WIr2Co [Ama2] by PBEsol => volume 13.4 Å³ per atom
ordered NbRhAs₀.₂₅P₀.₇₅ [Pm, monoclinic] by PBEsol => volume 14.2 Å³ per atom
TbH₂O₂Cl [P2₁/m, monoclinic] by PBEsol (remark: not the ground state) => volume 11.7 Å³ per atom [expt.: volume = 11.88 Å³/atom (140 K, diffraction)]
ordered BeSiAs₁.₅P₀.₅ [C2, monoclinic] by r2SCAN => volume 18.3 Å³ per atom
CoCs₃H₆ [Fm-3m, cubic] by SevenNet-0+D3(BJ) (machine-learned potential) => volume 18.2 Å³ per atom
BiAg₂LiRb₃Sb [Pm, monoclinic] by r2SCAN => volume 35.8 Å³ per atom
Ta5Ti3Si8 [Cm] by r2SCAN => volume 15.0 Å³ per atom
Ni₄W₃NbGe₄ [Pm, monoclinic] by r2SCAN+rVV10 => volume 13.5 Å³ per atom
Ca2SF2 [I4/mmm] by PBEsol (remark: doubtful: it relaxed to a cell whose proportions differ from the given one's by over 8%) => volume 16.2 Å³ per atom
Sc2S3 [P-3m1] by rev-vdW-DF2 => volume 21.3 Å³ per atom
Mg₆Te₅Se [C2/m, monoclinic] by PET-OMat-S (machine-learned potential) => volume 25.7 Å³ per atom
Ag2CdSiSe2Te2 [Fmm2] by r2SCAN => volume 28.6 Å³ per atom